First-principles data

In the lab, Fe3Ga (Fm-3m) shows an ordered moment of 2.18 μB (for Fe, 298 K, site D). Calculations on D03 Fe<sub>3</sub>Ga in #225 with optB88-vdW yield a μ<sub>spin</sub>(Fe) of 2.42 μB.

In experiments on Cs2AgBiBr6 (Fm-3m), the Young's modulus is 22.6 GPa, the C11 is 40.2 GPa (single crystal, 293 K, Brillouin light scattering) and the C12 is 19.4 GPa (single crystal, 293 K, Brillouin light scattering). Calculations on Cs<sub>2</sub>AgBiBr<sub>6</sub> in #225 with HSE06 yield an isotropic shear modulus of 7.79 GPa, an E<sub>iso</sub> of 20.8 GPa, an effective isotropic Poisson ratio of 0.336, an elastic stiffness c11 of 33.5 GPa, an elastic stiffness c12 of 15.1 GPa and an elastic stiffness c13 of 15.1 GPa.

In experiments on ReCl3 (R-3m), the formation enthalpy is -263.8 kJ/mol, or -0.6835 eV/atom (298 K). Calculations on ReCl<sub>3</sub> in #166 with HSE06+D3 yield an E<sub>f</sub> of -0.74 eV per atom.

Calculations on Fe3Al in Fm-3m with rVV10 yield an atomic volume of 11.9 Å³/atom.

With r2SCANh, we obtain for 2MC-Sb<sub>5</sub>O<sub>7</sub>I an E<sub>f</sub> of -1.30 eV per atom.

With PBE, we obtain for Fe2B2O5 in P-1 an atomic volume of 9.9 Å³/atom.

Calculations on GdAgGe in #189 with RPBE yield an E<sub>f</sub> of -0.62 eV per atom.

Calculations on Ag<sub>2</sub>WO<sub>4</sub> in #34 with r2SCAN yield an atomic volume of 13.5 Å³/atom.

Experimentally, Bi2Mo3O12 (P21/c) has a band gap of 2.88 eV. With G0W0@HSE06, we obtain for alpha-Bi<sub>2</sub>Mo<sub>3</sub>O<sub>12</sub> (on the r2SCAN structure) a calculated E<sub>gap</sub> of 4.45 eV.

In the lab, CsSmGeSe4 (P212121) shows a = 6.707, b = 7.067, c = 18.334 Å (298 K, diffraction, on the paper's own axes). Calculations on CsSmGeSe<sub>4</sub> in #19 with vdW-DF3-opt2 yield an a-axis length of 6.697 Å, a cell parameter along the b axis of 7.071 Å and a lattice parameter c of 18.218 Å.

With HISS, we obtain for Cs<sub>2</sub>AgVS<sub>4</sub> in #70 (on the r2SCAN+rVV10 structure) a calculated E<sub>g</sub> (direct) of 2.96 eV.

Experiment gives CrSi (P213) a volume of 12.33 Å³/atom (diffraction). With revPBE+D3, we obtain for CrSi in P213 an atomic volume of 11.5 Å³/atom.